Within r2SCAN, GeVO4 [#109] (temperature: 300) is found to have a relative weight of four-phonon processes in the scattering of heat-conducting phonons at 300 K (r2SCAN Boltzmann transport) of 4.8 % and a r2SCAN BTE mean free path Λ_50 at 50% thermal conductivity accumulation at 300 K of 38.2 nm.

Within r2SCAN, the (123) surface of V6Mo5Ir [Immm] is found to have a surface formation energy of 3.03 J m-2.

Within Boltzmann equation in r²SCAN+rVV10, with La's mass set to 209, LaY3S6 [#11] (temperature: 300, mass of: La, mass: 209.0) is found to have a coherence fraction κ_C/(κ_P + κ_C) at 300 K from r2SCAN BTE calculations with one element's mass modified of 5.75 %, a r2SCAN BTE 4ph share of heat-carrying phonon scattering at T = 300 K with mass substitution on one element of 3.6 %, a mean free path Λ_50 at which the normalized cumulative κ_lat reaches 0.5 (r²SCAN BTE, one element's mass modified, T = 300 K) of 41.4 nm, an a-axis lattice thermal conductivity κ_lat at 300 K with mass substitution on one element (r2SCAN, phonon BTE) of 2.46 W/m-K, a phonon thermal conductivity along the b axis at T = 300 K from r²SCAN Boltzmann transport calculations with the mass of one atomic species modified of 4.69 W/m-K and a κ_L along c at 300 K (r2SCAN BTE, mass of one atomic species changed) of 3.22 W/m-K.

Na8Si7O18 [#167] was studied in r²SCAN, of the electrons alone, at long wavelengths, where its optical birefringence equals 0.005 and its index of refraction (n) equals 1.592.

Within r²SCAN+rVV10, Ba2ZnAs2 [#72] is found to have a modulus of rigidity of 22 GPa and an E of 57 GPa.

CuGa2AsS2 [#119] was studied in the Bethe-Salpeter equation for an X-ray absorption spectrum (on r²SCAN's bands), where its S K-edge XANES first-peak cross section (BSE) equals 0.24 Mb.

As measured, SrAg2 (Imma) has a volume of 25.57 Å³/atom (diffraction). Within r2SCAN, SrAg2 [#74] is found to have a volume of 25.5 Å³/atom.

Experimentally, Zr (hcp, P63/mmc) has an electron–phonon coupling constant of 0.41 (by McMillan's formula, Coulomb pseudopotential taken as 0.13). Zr [#225] was studied in linear response in PBEsol, where its total EPC strength equals 1.27.

Within r2SCAN, TiTa [#11] is found to have a net magnetization of 0.02 μB per atom.

AlS [#160] was studied in r²SCAN+rVV10, where its E_form equals -1.01 eV atom⁻¹.

Within r²SCAN+U, CuV2(PO4)3 [#167] is found to have a modulus of rigidity of 48 GPa and an E of 130 GPa.

Within r²SCAN+U+rVV10, MnFeCl4 [#166] is found to have a volume of 22.2 Å³/atom.

Within r²SCAN+U+rVV10, AlCrCl6 [#5] (remark: the magnetic order is undecided) is found to have a net magnetization of 0.38 μB per atom.

a (100)-oriented CsCl-type LiAl surface was studied in r2SCAN, where its surface formation energy equals 0.91 J m-2.

ScTi2N3 [Immm] was studied in phonons alone in r²SCAN, at 300 K, where its electronic mean free path ℓ at T = 300 K from r²SCAN, with any spin–orbit coupling correction included equals 4.9 nm and its intrinsic (phonon-limited) resistivity ρ_e-ph at T = 300 K (r²SCAN plus SOC correction, if any) equals 19.17 uOhm cm.

Within r²SCANh, RbIn3O5 [#62] is found to have a volume of 15.1 Å³/atom.